Simulation summary

DFT-PBEsol predicts that YSeF (yttrium fluoroselenide) in P6̄m2, no. 187 has a C13 of 44.08 GPa, a C33 of 164.2 GPa, a C44 of 47.38 GPa and a Poisson's ratio ν_H in the Hill approximation of 0.285.

DFT-PBEsol predicts that Sc₂RuPd in P4/mmm, no. 123 has a C13 of 92.56 GPa, a C33 of 227.8 GPa, a C44 of 54.94 GPa, a Poisson's ratio ν_H in the Hill approximation of 0.307, an aggregate compressional wave velocity V_P of 5.492 km s⁻¹ and a transverse elastic wave velocity in the polycrystal of 2.897 km s⁻¹.

DFT-PBEsol predicts that Ru₇Co₃ in P6̄m2, no. 187 has a C13 of 168.3 GPa, a C33 of 576.6 GPa, a C44 of 148.4 GPa, a largest on-site spin moment of 1.186 μ_B and a Poisson's ratio ν_H in the Hill approximation of 0.265.

DFT-PBEsol predicts that BaSn₂Te₃ in P3̄m1, no. 164 has a C13 of 33.43 GPa, a C33 of 63.36 GPa, a C44 of 38.89 GPa, a Poisson's ratio ν_H in the Hill approximation of 0.262, an aggregate compressional wave velocity V_P of 3.439 km s⁻¹ and a transverse elastic wave velocity in the polycrystal of 1.954 km s⁻¹.

DFT-PBEsol predicts that MnPt₂Ni₉ in P3̄m1, no. 164 has a C13 of 125.2 GPa, a C33 of 401.4 GPa, a C44 of 84.56 GPa, a largest on-site spin moment of 3.380 μ_B, a Poisson's ratio ν_H in the Hill approximation of 0.304 and an aggregate compressional wave velocity V_P of 5.485 km s⁻¹.

DFT-r2SCAN predicts that Co₂FeAl in I4/mmm, no. 139 has a C13 of 152.6 GPa, a C33 of 303.3 GPa, a C44 of 163.0 GPa, a largest on-site spin moment of 2.946 μ_B, a Poisson's ratio ν_H in the Hill approximation of 0.254 and an aggregate compressional wave velocity V_P of 7.014 km s⁻¹. When CoFe0.5Al0.5 (Pm-3m) is measured, the ordered moment is 2.68 μB (film, 10 nm, for Fe, 300 K, XMCD sum rules).

rVV10 predicts that Na₂ZrCl₆ (sodium hexachlorozirconate) in R3̄, no. 148 has a C13 of 7.44 GPa, a C33 of 22.06 GPa, a C44 of 6.63 GPa and a Poisson's ratio ν_H in the Hill approximation of 0.267.

DFT-r2SCAN gives ScCuOS in P4/nmm, no. 129 a C13 of 66.14 GPa, a C33 of 151.9 GPa, a C44 of 7.72 GPa, a Poisson's ratio ν_H in the Hill approximation of 0.378, an aggregate compressional wave velocity V_P of 5.560 km s⁻¹ and a transverse elastic wave velocity in the polycrystal of 2.461 km s⁻¹.